Calculated properties

When corundum-type In2O3 (R-3c) is calculated with SevenNet-l3i5 (machine-learned potential), the arithmetic mean of the Voigt and Reuss shear moduli is 57.74 GPa, the VRH Young's modulus is 153.6 GPa, the C11 is 255.6 GPa, the C12 is 135.4 GPa, the C13 is 100.8 GPa and the C33 is 194.3 GPa. In experiments on In2O3 (phase not stated), the Young's modulus is 160.03 GPa (film, 298 K, crystallised by plasma bombardment at -800 V bias, on glass, 30 nm indentation depth, nanoindentation).

We ran GFN1-xTB (tight binding) on TiN and found that its arithmetic mean of the Voigt and Reuss shear moduli is 103.7 GPa, its VRH Young's modulus is 271.6 GPa, its C11 is 376.7 GPa, its C12 is 167.7 GPa, its C44 is 103.2 GPa and its Hill-averaged Poisson ratio is 0.309. In the lab, it shows a shear modulus of 173 GPa (Brillouin scattering), a Young's modulus of 450 GPa (298 K), a C11 of 625 GPa (cubic), a C12 of 165 GPa (cubic), a C44 of 163 GPa (cubic) and a Poisson's ratio of 0.25.

We ran MACE-MPA-0 (machine-learned potential) on Zn6Se3Te2S (P1) and found that its arithmetic mean of the Voigt and Reuss shear moduli is 27.25 GPa, its VRH Young's modulus is 70.97 GPa, its maximum zone-centre phonon frequency ω$_{max}$ of the modelled cell is 247.1 cm^-1, its mixing enthalpy with respect to P2 Zn$_{2}$SeTe and P2 Zn$_{2}$SeS is 11.79 meV per atom, its Hill-averaged Poisson ratio is 0.302 and its aggregate compressional wave velocity V$_{P}$ is 4.144 km/s.

When Sn$_{4}$S$_{5}$TeSe$_{2}$ (Cm) is calculated with SevenNet-l3i5 (machine-learned potential), the arithmetic mean of the Voigt and Reuss shear moduli is 14.76 GPa, the VRH Young's modulus is 38.11 GPa, the maximum zone-centre phonon frequency ω$_{max}$ of the modelled cell is 280.1 cm^-1 and the mixing enthalpy with respect to Cm Sn$_{4}$S$_{5}$Se$_{3}$ and Cm Sn$_{4}$S$_{5}$Te$_{3}$ is -1.512 meV per atom.

When Cs$_{2}$CdHgCl$_{6}$ (Fm$\bar{3}$m) is calculated with LDA (remark: doubtful: the cell is unstable against strain in DFT), the arithmetic mean of the Voigt and Reuss shear moduli is 14.22 GPa, the VRH Young's modulus is 38.40 GPa, the Hill-averaged Poisson ratio is 0.350, the aggregate compressional wave velocity V$_{P}$ is 3.575 km/s, the transverse wave speed c$_{T}$ in a polycrystalline solid is 1.718 km/s and the Θ$_{D}$ (elastic) is 191.0 K.

When In$_{8}$As$_{3}$PSb$_{4}$ (P3m1) is calculated with PET-OMAD-S (machine-learned potential), the arithmetic mean of the Voigt and Reuss shear moduli is 20.27 GPa, the VRH Young's modulus is 53.08 GPa, the C11 is 73.40 GPa, the C12 is 35.87 GPa, the C13 is 27.29 GPa and the C33 is 90.61 GPa.

We ran PET-OMat-S (machine-learned potential) on SnGe$_{2}$Si$_{7}$C$_{2}$ (Cm) and found that its arithmetic mean of the Voigt and Reuss shear moduli is 55.78 GPa, its VRH Young's modulus is 138.8 GPa, its maximum zone-centre phonon frequency ω$_{max}$ of the modelled cell is 634.9 cm^-1, its Hill-averaged Poisson ratio is 0.244, its aggregate compressional wave velocity V$_{P}$ is 6.649 km/s and its transverse wave speed c$_{T}$ in a polycrystalline solid is 3.868 km/s.

When Cs$_{2}$PbCdBr$_{5}$Cl (P4/mmm) is calculated with PET-OMat-S (machine-learned potential), the arithmetic mean of the Voigt and Reuss shear moduli is 9.11 GPa, the VRH Young's modulus is 24.05 GPa, the C11 is 34.50 GPa, the C12 is 22.68 GPa, the C13 is 10.43 GPa and the C33 is 43.81 GPa.

When Ba$_{2}$TiSnO$_{6}$ (Fm$\bar{3}$m) is calculated with PET-OMAD-S+D3(BJ) (machine-learned potential), the arithmetic mean of the Voigt and Reuss shear moduli is 104.6 GPa, the VRH Young's modulus is 259.3 GPa, the mixing enthalpy with respect to Pm$\bar{3}$m BaSnO$_{3}$ and Pm$\bar{3}$m BaTiO$_{3}$ is -10.23 meV per atom, the Hill-averaged Poisson ratio is 0.240, the aggregate compressional wave velocity V$_{P}$ is 6.678 km/s and the transverse wave speed c$_{T}$ in a polycrystalline solid is 3.907 km/s.

We ran PET-MAD-S 1.6 (machine-learned potential) on Sn$_{2}$Pb$_{2}$SeS$_{3}$ (P4/mmm) and found that its arithmetic mean of the Voigt and Reuss shear moduli is 27.05 GPa, its VRH Young's modulus is 69.52 GPa, its maximum zone-centre phonon frequency ω$_{max}$ of the modelled cell is 118.0 cm^-1, its Hill-averaged Poisson ratio is 0.285, its aggregate compressional wave velocity V$_{P}$ is 3.729 km/s and its transverse wave speed c$_{T}$ in a polycrystalline solid is 2.044 km/s.

When Ba$_{2}$ZnTeO$_{6}$ (Fm$\bar{3}$m) is calculated with PBEsol+U, the arithmetic mean of the Voigt and Reuss shear moduli is 58.52 GPa, the VRH Young's modulus is 152.8 GPa, the C11 is 165.5 GPa, the C12 is 113.7 GPa, the C44 is 100.0 GPa and the Hill-averaged Poisson ratio is 0.305.

We ran MACE-MPA-0 (machine-learned potential) on Pb$_{6}$S$_{5}$Se (C2/m) and found that its arithmetic mean of the Voigt and Reuss shear moduli is 24.13 GPa, its VRH Young's modulus is 62.15 GPa, its Hill-averaged Poisson ratio is 0.288, its aggregate compressional wave velocity V$_{P}$ is 3.310 km/s, its transverse wave speed c$_{T}$ in a polycrystalline solid is 1.807 km/s and its Θ$_{D}$ (elastic) is 198.2 K.

When GaAs is calculated with PBEsol, the arithmetic mean of the Voigt and Reuss shear moduli is 43.01 GPa, the VRH Young's modulus is 107.0 GPa, the C11 is 109.6 GPa, the C12 is 49.66 GPa, the C44 is 54.79 GPa and the Hill-averaged Poisson ratio is 0.244. In experiments on it, the shear modulus is 46.6 GPa, the Young's modulus is 119 GPa (single crystal), the C11 is 118.8 GPa (zinc blende), the C12 is 53.2 GPa (zincblende, single crystal, pure), the C44 is 59.44 GPa (single crystal, 300 K) and the Poisson's ratio is 0.24.

We ran SevenNet-0 (machine-learned potential) on ScInGa2O6 (R3) and found that its arithmetic mean of the Voigt and Reuss shear moduli is 62.52 GPa, its VRH Young's modulus is 166.1 GPa, its C11 is 286.3 GPa, its C12 is 148.1 GPa, its C13 is 99.37 GPa and its C33 is 214.7 GPa.

We ran PET-OMat-S (machine-learned potential) on Cd2Mn3Te5 (R3m) (remark: not the ground state) and found that its arithmetic mean of the Voigt and Reuss shear moduli is 11.64 GPa and its VRH Young's modulus is 31.46 GPa.

We ran PET-MAD-S 1.6 (machine-learned potential) on Zn$_{2}$Cd$_{4}$Se$_{3}$Te$_{3}$ (Cm) and found that its arithmetic mean of the Voigt and Reuss shear moduli is 16.61 GPa, its VRH Young's modulus is 44.35 GPa, its maximum zone-centre phonon frequency ω$_{max}$ of the modelled cell is 203.9 cm^-1 and its mixing enthalpy with respect to P3m1 Cd$_{2}$SeTe and P3m1 Zn$_{2}$SeTe is 2.310 meV per atom.

We ran PET-OMAD-S (machine-learned potential) on Sn$_{2}$Si$_{2}$Ge$_{3}$C (R3m) and found that its arithmetic mean of the Voigt and Reuss shear moduli is 37.24 GPa, its VRH Young's modulus is 95.62 GPa, its C11 is 126.2 GPa, its C12 is 47.51 GPa, its C13 is 41.18 GPa and its C33 is 153.1 GPa.

We ran PET-OMat-S (machine-learned potential) on NbW$_{2}$Mo$_{3}$ (Cmm2) and found that its arithmetic mean of the Voigt and Reuss shear moduli is 105.7 GPa, its VRH Young's modulus is 277.9 GPa, its Hill-averaged Poisson ratio is 0.315, its aggregate compressional wave velocity V$_{P}$ is 5.543 km/s, its transverse wave speed c$_{T}$ in a polycrystalline solid is 2.883 km/s and its Θ$_{D}$ (elastic) is 378.9 K.

We ran PBE on In$_{3}$PAsSb (P3m1) (remark: doubtful) and found that its arithmetic mean of the Voigt and Reuss shear moduli is 18.83 GPa, its VRH Young's modulus is 49.70 GPa, its C11 is 71.26 GPa, its C12 is 40.02 GPa, its C13 is 24.72 GPa and its C33 is 91.35 GPa.

We ran PET-MAD-S 1.6 (machine-learned potential) on Hf$_{2}$TiN$_{2}$ (P2/m) and found that its arithmetic mean of the Voigt and Reuss shear moduli is 110.9 GPa, its VRH Young's modulus is 277.3 GPa, its maximum zone-centre phonon frequency ω$_{max}$ of the modelled cell is 556.5 cm^-1, its Hill-averaged Poisson ratio is 0.250, its aggregate compressional wave velocity V$_{P}$ is 5.492 km/s and its transverse wave speed c$_{T}$ in a polycrystalline solid is 3.169 km/s.

We ran revPBE+D3(BJ) on InSb (remark: doubtful) and found that its arithmetic mean of the Voigt and Reuss shear moduli is 15.36 GPa, its VRH Young's modulus is 41.35 GPa, its C11 is 59.43 GPa, its C12 is 37.57 GPa, its C44 is 19.29 GPa and its Hill-averaged Poisson ratio is 0.346. In experiments on it, the shear modulus is 22.1 GPa (isotropic average of measured elastic constants), the Young's modulus is 61.9 GPa (zincblende, isotropic polycrystal average), the C11 is 68.47 GPa (zincblende, 298 K), the C12 is 36.7 GPa (single crystal, 298 K, adiabatic), the C44 is 30.71 GPa (single crystal, 300 K) and the Poisson's ratio is 0.27 (sphalerite).

When AlIn$_{3}$P$_{2}$AsSb (Pmm2) is calculated with PET-MAD-S 1.6+D3(BJ) (machine-learned potential), the arithmetic mean of the Voigt and Reuss shear moduli is 29.59 GPa, the VRH Young's modulus is 76.46 GPa, the maximum zone-centre phonon frequency ω$_{max}$ of the modelled cell is 391.4 cm^-1, the mixing enthalpy with respect to Pmm2 In$_{4}$P$_{2}$AsSb and Pmm2 Al$_{4}$P$_{2}$AsSb is 2.245 meV per atom, the Hill-averaged Poisson ratio is 0.292 and the Vickers hardness (empirical model) is 4.468 GPa.

When zinc-blende InAs (F-43m) is calculated with optB88-vdW (remark: doubtful: the k-mesh, or the interpolation on it, may be too coarse), the arithmetic mean of the Voigt and Reuss shear moduli is 18.36 GPa, the VRH Young's modulus is 48.88 GPa, the C11 is 65.27 GPa, the C12 is 39.84 GPa, the C44 is 23.49 GPa and the Hill-averaged Poisson ratio is 0.331. Experimentally, it has a shear modulus of 28 GPa, a Young's modulus of 74 GPa, a C11 of 83.3 GPa (cubic, 298 K), a C12 of 45.3 GPa (single crystal, 300 K), a C44 of 39.6 GPa (cubic ZnS structure) and a Poisson's ratio of 0.3.

We ran MACE-MPA-0 (machine-learned potential) on Ni6CuIn5 (Pmm2) and found that its arithmetic mean of the Voigt and Reuss shear moduli is 44.13 GPa, its VRH Young's modulus is 114.4 GPa and its Hill-averaged Poisson ratio is 0.296.

When A7 P is calculated with rev-vdW-DF2 (remark: doubtful: differences from other cells or methods may come from unequal k-meshes, smearings or other settings), the arithmetic mean of the Voigt and Reuss shear moduli is 55.57 GPa, the VRH Young's modulus is 129.7 GPa, the C11 is 175.5 GPa, the C12 is 61.84 GPa, the C13 is 29.07 GPa and the C33 is 68.69 GPa. As measured, P (white, I-43m) has a shear modulus of 1.77 GPa and a Young's modulus of 4.61 GPa.

When MgZrRuGa (F-43m) is calculated with PET-OMAD-S (machine-learned potential), the arithmetic mean of the Voigt and Reuss shear moduli is 35.17 GPa, the VRH Young's modulus is 96.45 GPa, the C11 is 146.0 GPa, the C12 is 114.2 GPa, the C44 is 59.40 GPa and the Hill-averaged Poisson ratio is 0.371.

When HfZrVN3 (P3m1) is calculated with PET-OMat-S (machine-learned potential), the arithmetic mean of the Voigt and Reuss shear moduli is 130.8 GPa, the VRH Young's modulus is 330.4 GPa, the C11 is 383.6 GPa, the C12 is 139.2 GPa, the C13 is 165.7 GPa and the C33 is 384.0 GPa.

When Mg (Im-3m) is calculated with MEAM (force field), the arithmetic mean of the Voigt and Reuss shear moduli is 18.68 GPa, the VRH Young's modulus is 48.05 GPa, the C11 is 46.77 GPa, the C12 is 32.85 GPa, the C44 is 35.25 GPa and the Hill-averaged Poisson ratio is 0.286. In experiments on Mg (P63/mmc), the Young's modulus is 44 GPa (tensile). In experiments on Mg (hcp, P63/mmc), the Poisson's ratio is 0.28 (298 K). In experiments on Mg (hexagonal, P63/mmc), the shear modulus is 17.7 GPa.

When ordered In$_{0.5}$Ga$_{0.5}$Sb (P3m1) is calculated with MACE-MPA-0 (machine-learned potential), the arithmetic mean of the Voigt and Reuss shear moduli is 21.80 GPa, the VRH Young's modulus is 56.20 GPa, the C11 is 74.74 GPa, the C12 is 34.59 GPa, the C13 is 23.81 GPa and the C33 is 85.83 GPa.

We ran MACE-MPA-0 (machine-learned potential) on MgH$_{2}$WO$_{5}$ (P$\bar{1}$) and found that its arithmetic mean of the Voigt and Reuss shear moduli is 28.12 GPa, its VRH Young's modulus is 72.28 GPa, its maximum zone-centre phonon frequency ω$_{max}$ of the modelled cell is 3530 cm^-1, its Hill-averaged Poisson ratio is 0.285, its aggregate compressional wave velocity V$_{P}$ is 4.682 km/s and its transverse wave speed c$_{T}$ in a polycrystalline solid is 2.566 km/s.

We ran MACE-MPA-0 (machine-learned potential) on RbCdHg$_{3}$As$_{3}$ (Pmm2) (remark: doubtful: it relaxed to a cell whose proportions differ from the given one's by over 8%) and found that its arithmetic mean of the Voigt and Reuss shear moduli is 7.08 GPa, its VRH Young's modulus is 19.39 GPa, its maximum zone-centre phonon frequency ω$_{max}$ of the modelled cell is 167.2 cm^-1, its mixing enthalpy with respect to P4/mmm RbHg$_{4}$As$_{3}$ and P4/mmm RbCd$_{4}$As$_{3}$ is 19.16 meV per atom, its Hill-averaged Poisson ratio is 0.369 and its aggregate compressional wave velocity V$_{P}$ is 2.107 km/s.

We ran PET-MAD-S 1.6 (machine-learned potential) on ZnAg$_{3}$ (Imm2) and found that its arithmetic mean of the Voigt and Reuss shear moduli is 31.64 GPa, its VRH Young's modulus is 84.65 GPa, its maximum zone-centre phonon frequency ω$_{max}$ of the modelled cell is 183.8 cm^-1, its Hill-averaged Poisson ratio is 0.338, its aggregate compressional wave velocity V$_{P}$ is 3.640 km/s and its transverse wave speed c$_{T}$ in a polycrystalline solid is 1.801 km/s.